First-principles data

Compound	Space group	System	lab value	Functional	Remark	Result
VTiMo2O8	Pmmm, #47	-	-	DFT-PBE	-	density 5.349 g/cm³; mean distance to the nearest neighbour 1.971 Å; lattice constant a 2.887 Å; lattice constant b 6.620 Å; lattice constant c 6.802 Å; mean distance from the Mo site to its 6 nearest neighbours 2.008 Å
MoNa2O4	Cmcm, #63	on the lattice of Na2CrO4	-	DFT-PBE	-	mean distance to the nearest neighbour 1.918 Å; mean distance from the Mo site to its 4 nearest neighbours 1.774 Å
Na2CO3	C2/m	+1% biaxial strain in the (010) plane	unstrained Na2CO3 (C2/m): volume = 11.56 Å³/atom (295 K, diffraction)	DFT-PBEsol	-	volume 11.6 Å³/atom
ZrNb5CN5	P4mm	-	-	MACE-MPA-0 (machine-learned potential)	-	lowest optical phonon at the zone centre (negative if imaginary) 43.43 cm⁻¹
wurtzite ZnO	P63mc, #186	+1.2% uniaxial strain along [0001]	-	DFT-r2SCAN	-	energy relative to the unstrained cell 0.787 meV/atom; uniaxial stress, positive in tension 1.816 GPa
ordered Ga2Se1.5Te1.5	-	sheet, on the lattice of Sb4Se3Te3	-	DFT-PBE	doubtful: a control may not isolate what it is meant to, or may not be quite as described	ionization energy 5.04 eV
ordered Ge0.7Si0.3	R3m, #160	at 0.5 GPa	-	DFT-PBE	-	change in volume -0.721 %
RbAsF6	R-3	-	-	GW (G0W0 from PBE)	-	calculated smallest direct gap 10.60 eV